At the r2SCAN meta-GGA level, Cu2TiO3 (C2/m) shows a calculated smallest valence-to-conduction band separation at the same k-point of 0.68 eV.
According to HSE06 hybrid DFT, Al2GeTe (I-42d) has a formation energy of -0.3 eV/atom.
According to r2SCAN+rVV10, HgGa₂SnP₄ (No. 82) has a magnetization M of 0.0 Bohr magnetons per atom.
According to r2SCAN meta-GGA, clinopyroxene CaMgSi₂O₆ has a ρ of 3.27 g/cm^3 and an atomisation energy per atom of 6.21 eV/atom. In experiments on it, the density is 3.27 g/cm³ (diopside, 298 K, natural).
At the r2SCAN, against HSE06's band edges level, interstitial Na in BeAl2O4 (Pnma) shows a donor level below the CBM of 1.13 eV and a deepest defect level measured from the nearest band edge of 1.13 eV.
At the r2SCAN+rVV10 level, ordered In₀.₅Al₀.₅N (No. 156) shows a calculated smallest valence-to-conduction band separation at the same k-point of 1.35 eV. Experimentally, In0.5Al0.5N (alloy, wurtzite, P63mc) has an optical gap of 2.56 eV (film, sputtered on sapphire, degenerate n-type 10^20-10^21 cm-3, Burstein-Moss shifted).
According to r2SCAN meta-GGA, Ti₂W₇N₁₀ (No. 123) has a compression modulus of 346 GPa.
According to learned potential, on a structure that it relaxed and DFT didn't, a (110)-oriented surface of Au₂TlP₂ (No. 63) (slab: large) has a machine-learning force field (MLFF) adsorption energy ΔE_ads of H at a geometry relaxed only with the MLFF of -0.12 eV, an adsorption energy of CO predicted by a machine-learned interatomic potential on its own optimized structure, with no DFT optimization of -0.18 eV and a H adsorption energy minus CO adsorption energy from a machine-learned potential (geometry optimised with that potential, not DFT) of 0.05 eV.
According to r2SCAN+U, Mg7Co2O9 (I4/mmm) has a V/N of 9 Å³ per atom.
At the r2SCAN meta-GGA level, Pd₆B (No. 148) shows a formation energy of -0.2 eV/atom.
According to r2SCAN+rVV10, Bi₂CdO₄ (No. 135) has a V/N of 18 Å³ per atom. In the lab, Bi2CdO4 (I41/amd) shows a volume of 17.49 Å³/atom (293 K, diffraction).
At the r2SCAN meta-GGA level, Na2Mo3Se4 (P-1) shows a compression modulus of 40 GPa.
According to r2SCAN+rVV10, In25Se24 (P-31m) has a V/N of 31 Å³ per atom.
According to r2SCAN meta-GGA, a (011̄5)-oriented surface of SrCa₃Zr₁₆C₁₂N₈ (No. 166) has a γ_surf of 1.4 J/m2.
According to the study of adsorption in HSE06+D4 (starting from r2SCAN+rVV10's structures), a (110)-oriented surface of Ba₄InAs₃Te (No. 65) has a HSE06-D4 E_ad of O of -0.07 eV, a HSE06-D4 E_ad of S of -1.33 eV and a ΔE_O* − ΔE_S* at the HSE06-D4 level of 1.27 eV.
According to r2SCAN+rVV10, neutral Va_Te in Ba₄GeTe₂ (No. 122) has a change in net magnetic moment per vacancy of 0.00 μ_B.
According to r2SCAN meta-GGA, NiP (No. 61) has a shear modulus of 79 GPa and an E of 204 GPa.
According to r2SCAN meta-GGA, a (001)-oriented surface of Co₃Ni₂Pt (No. 12) (slab: large) has an oxygen adsorption energy calculated with the r²SCAN functional of 0.99 eV.
At the HSE06 with spin-orbit coupling level, SrPbSeIF (P4/nmm) shows a calculated electronic band gap of 1.0 eV.
According to HSE06 hybrid DFT, wurtzite MgTe has a formation energy of -1.0 eV/atom. When MgTe (P63mc) is measured, the formation enthalpy is -209.3 kJ/mol (wurtzite, 298 K).
At the r2SCAN meta-GGA level, Bi₂TeO₆ (No. 136) shows a ρ of 7.98 g/cm^3, an energy above the convex hull of competing phases of 86 meV per atom and an atomisation energy per atom of 3.83 eV/atom.
According to DFT-LDA, LaPt₃Se₄ (No. 223) has a ρ of 10.36 g/cm^3, an energy above the convex hull of competing phases of 102 meV per atom and a density of states at the Fermi level of 0.47 per eV per atom.
According to r2SCAN+rVV10, Sr₃As₈Te₃ (No. 11) has a V/N of 29 Å³ per atom.
According to r2SCAN meta-GGA, Pd₆InBi₁₁ (No. 25) has a V/N of 26 Å³ per atom.
At the r2SCAN meta-GGA level, a (101)-oriented surface of Cu₂NiSi (No. 11) (no spin) shows a γ_surf of 1.6 J/m2.
At the r2SCAN meta-GGA level, Ta5Re2Pt2 (I4/mmm) shows a magnetization M of 0.0 Bohr magnetons per atom.
According to r2SCAN meta-GGA, Be₄Ga₅Al₃O₁₆ (No. 2) has a shear modulus of 128 GPa and an E of 324 GPa.
At the r2SCAN+rVV10 level, a (011̄5)-oriented surface of TlSbO₃ (No. 160) shows a γ_surf of 1.0 J/m2.
According to r2SCAN+rVV10, neutral Va_Ag in RbAgHfTe₃ (No. 63) has a change in net magnetic moment per vacancy of 0.00 μ_B.
At the r2SCAN meta-GGA level, a (001)-oriented surface of AgHgVO₄ (No. 43) (remark: may be polar) shows a γ_surf of 0.3 J/m2.
At the HSEsol level, Cs₁₅CuPd₈I₁₆Cl₃₂ (No. 8) shows a V/N of 33 Å³ per atom.
According to r2SCAN+U, LaCrO₃ (No. 62) has a V/N of 12 Å³ per atom. In the lab, it shows a volume of 11.77 Å³/atom (diffraction).